DFT results

An ultrathin sheet of BiSbSeTe2 (No. 12) (2L) was studied in PBEsol+D3(BJ), where its calculated electronic band gap equals 0.43 eV.
When bulk GaN (wurtzite, P63mc) is measured, the band gap is 3.4 eV (at Γ). the wurtzite GaN (10-10) surface (No. 186) (film 11.2 angstroms in thickness) was studied in PBE, where its calculated electronic band gap equals 1.46 eV.
Experimentally, bulk GaP0.5As0.5 (alloy, F-43m) has a band gap of 2.0 eV (300 K). the CuPt-ordered GaP0.5As0.5 (11-20) surface (No. 160) (film 3.9 angstroms in thickness) was studied in PBEsol+D3, where its calculated electronic band gap equals 1.62 eV.
In the lab, GeS0.5Se0.5 (alloy, Pnma) shows a band gap of 1.38 eV (polarised absorption and photoreflectance). Within HSE06@PBE, ordered GeS0.5Se0.5 (No. 11) is found to have a calculated electronic band gap of 1.70 eV.
Within PBE, the epsilon-Au3In (100) surface (film 9.6 angstroms in thickness) is found to have a calculated electronic band gap of 0.00 eV.
Within PBEsol, the γ-CuTi (001) surface (film 17.5 angstroms in thickness) is found to have a calculated electronic band gap of 0.00 eV.
the ordered K0.5Na0.5LiTe (110) surface (No. 51) (film 4.6 angstroms in thickness) was studied in HSE06, where its calculated electronic band gap equals 2.81 eV.
An ultrathin sheet of ReSTe (No. 160) (number of layers: 1) was studied in PBE, where its calculated electronic band gap equals 0.00 eV.
As measured, CdO (phase not stated) has an optical gap of 2.1 eV (table mostly from optical gaps). wurtzite CdO was studied in HSE03, where its calculated electronic band gap equals 0.90 eV.
Within r2SCAN, the ordered Mg0.5Cd0.5Te (110) surface (No. 122) (film 11.4 angstroms in thickness) is found to have a calculated electronic band gap of 2.43 eV.
In experiments on W0.5Mo0.5SSe (alloy, P63/mmc), the optical gap is 1.74 eV (nanostructure, UV-Vis absorbance). ordered W0.5Mo0.5SSe (No. 8) was studied in HSE03, where its calculated electronic band gap equals 1.16 eV.
Within r2SCAN, a (100) film of TaW (about 11 Å thick, with Ru for the outermost W) is found to have a calculated electronic band gap of 0.00 eV.
Experiment gives bulk GeTe (R3m) an optical gap of 0.8 eV (crystalline, approximate absorption edge, probably Burstein-shifted above the true gap). the GeTe (10-10) surface (No. 194) (film 18.4 angstroms in thickness) was studied in PBE, where its calculated electronic band gap equals 0.00 eV.
Within RPBE, the GaIn2P3 (100) surface (No. 119) (film 6.1 angstroms in thickness) is found to have a calculated electronic band gap of 0.47 eV.
Within HSE06@PBE, a (0001) film of Si3N4 (about 7 Å thick, with P for the outermost N) is found to have a calculated electronic band gap of 2.81 eV.
ordered NbMoSe3Te0.5S0.5 (No. 156) was studied in LDA, where its calculated electronic band gap equals 0.00 eV.
Experimentally, C (graphene) has a band gap of 0.0 eV (monolayer, large-area graphene, zero-gap). An ultrathin sheet of rhombohedral graphite (C) (No. 166) (5L) was studied in HSE06, where its calculated electronic band gap equals 0.00 eV.
GePb3C3Sn (Cm) was studied in PBEsol, where its calculated electronic band gap equals 0.00 eV.
When bulk Zr0.5Ti0.5O2 (alloy, Pbcn) is measured, the band gap is 3.65 eV (diffuse reflectance at room temperature). Within PBEsol, the ordered Zr0.5Ti0.5O2 (001) surface (No. 88) (film 5.2 angstroms in thickness) is found to have a calculated electronic band gap of 3.25 eV.
Experiment gives Mg0.5Zn0.5O (alloy) a band gap of 4.5 eV (film). Within PBEsol, the ordered Mg0.5Zn0.5O (110) surface (No. 123) (film 8.5 angstroms in thickness) is found to have a calculated electronic band gap of 1.28 eV.
Experiment gives Ga0.5In0.5N (alloy, wurtzite, P63mc) a band gap of 1.75 eV (film, 295 K, optical absorption). Within HSE06@PBE, ordered Ga0.5In0.5N (No. 156) is found to have a calculated electronic band gap of 1.34 eV.
the ordered Cd0.5Zn0.5Te (11-20) surface (No. 160) (film 9.0 angstroms in thickness) was studied in PBE0@PBE, where its calculated electronic band gap equals 2.93 eV.
Within r2SCAN, CoH6VZr2 (No. 38) is found to have a calculated electronic band gap of 0.00 eV.
A (100) surface slab of ordered TiSi0.5Ge0.5 (around 7 Å in thickness, indices relative to the ordered structure's axes) was studied in LDA, where its calculated electronic band gap equals 0.00 eV.